copper chromium disulfide (CuCrS2) [R3m]; r²SCAN; largest spin moment on one atom: 2.779 μB [expt.: ordered moment = 2.37 μB (for Cr, by neutron diffraction)]